Computed values

[PET-OMat-S (machine-learned potential)] AlCuNiZn (No. 216): G_VRH = 50.15 GPa, E_VRH = 133.8 GPa, C11 = 157.1 GPa, C12 = 123.6 GPa, C44 = 100.1 GPa, Voigt-Reuss-Hill Poisson ratio ν_VRH = 0.335
[HSE06] BaPb2V6O18 (C2), +4.5% shear strain between [001] and [010] (remark: without LO-TO splitting): highest Γ-point phonon frequency = 1022 cm⁻¹
[SCAN+rVV10] indium sulfide (No. 12): enthalpy of formation = -0.7 eV/atom [measured: In2S3 (I41/amd): formation enthalpy = -355.6 kJ/mol, or -0.7371 eV/atom (298 K)]
[HSE06] Al2LaNi2Sc (No. 164): density of electronic states g(E) within roughly 0.2 eV on either side of the Fermi level = 0.610 states/eV per atom
[GW (G₀W₀@HSE06)] CuPt-ordered Ga0.5Al0.5As (No. 160), +1.5% equibiaxial strain in (0001), other strain components zero: computed lowest direct bandgap = 1.784 eV
[HSE06] manganese metasilicate (No. 148), +1.6% (0001) biaxial strain: mean atomic volume = 10 Å³ per atom [measured: unstrained MnSiO3 (P-1): volume = 11.60 Å³/atom (diffraction)]
[revTPSS] Fr2H3Rb (No. 139), -3% (100) biaxial strain: strain energy = 4.473 meV per atom, average in-plane stress (tensile positive) = -0.714 GPa
[HSE06+D3] N2O2Pt (No. 166) (remark: doubtful: two programs disagree under rev-vdW-DF2): unit-cell edge length c = 24.50 Å
[MACE-MPA-0 (machine-learned potential)] Pt2CuZn5 (I4/mmm): mean atomic volume = 14 Å³ per atom
[MACE-MPA-0 (machine-learned potential)] Ga2Al3P3As2 (R3m): G_VRH = 40.34 GPa, E_VRH = 104.4 GPa, C11 = 148.5 GPa, C12 = 59.34 GPa, C13 = 47.55 GPa, C33 = 155.8 GPa
[PBEsol] C2In2WZr3 (No. 156): density of electronic states g(E) within roughly 0.2 eV on either side of the Fermi level = 0.325 states/eV per atom, G_VRH = 93.98 GPa, E_VRH = 232.4 GPa, C11 = 274.3 GPa, C12 = 74.12 GPa, C13 = 92.52 GPa
[r2SCAN] OPtSc3 (No. 221): crystallographic density Dx = 7.165 g cm⁻³, average nearest-neighbour interatomic distance = 2.335 Å, lattice parameter a = 4.312 Å, mean distance d_avg of the 12 nearest atoms from the Pt site = 3.049 Å
[Stillinger-Weber (force field)] Hg3S2Se (Imm2): bulk modulus = 62 GPa
[DD-r²SCANH] CdHgZn2Se4 (P3m1): computed E_gap = 1.3 eV
[HSE06] Sn3S4Te2 (P3m1): density of electronic states g(E) within roughly 0.2 eV on either side of the Fermi level = 0.175 states/eV per atom
[HSE06] Ni2InSn (Cmcm): computed E_gap = 0.0 eV
[GAM] CuO2Sc (No. 113): mean atomic volume = 12 Å³ per atom [measured: CuO2Sc (P63/mmc): volume = 12.78 Å³/atom (200 K, diffraction)]
[rVV10] Br6Li2Re (No. 148) (remark: not the ground state): enthalpy of formation = -1.1 eV/atom
[GFN1-xTB (tight binding)] rhombohedral graphite (C) (R-3m), at 1.5 GPa (remark: doubtful: the k-mesh, or the interpolation on it, may be too coarse; without LO-TO splitting): highest Γ-point phonon frequency = 1505 cm⁻¹ [measured: C (diamond, Fd-3m) at ambient pressure: highest zone-centre phonon = 1331 cm⁻¹ (Raman)]
[HSE06] Pt5Ti3 (No. 123): computed E_gap = 0.0 eV
[r2SCAN] LaPbSOCl (Pm): electron effective mass m* = 1.19 m0
[PBEsol] BeK2O2 (No. 139): enthalpy of formation = -1.8 eV/atom
[rVV10] S5SeSn3 (No. 156): computed lowest direct bandgap = 0.779 eV
[HSE06] LaLi2S3 (No. 164): density of electronic states g(E) within roughly 0.2 eV on either side of the Fermi level = 0.623 states/eV per atom, C11 = 73.12 GPa, C12 = 37.72 GPa, C13 = 23.68 GPa, C33 = 48.35 GPa, C44 = -24.34 GPa